Computed values

| formula | symmetry | theory | calculated direct gap Eg,dir [eV] | observed |
|---|---|---|---|---|
| hexagonal CaHCl (calcium hydride chloride) | P63/mmc | HSE06@PBE | 5.053 | - |
| orthorhombic CaF2 (calcium fluoride) | Pnma | GLLB-SC | 13.45 | CaF2 (Fm-3m): smallest direct gap 12.1 eV (far-UV reflectance) |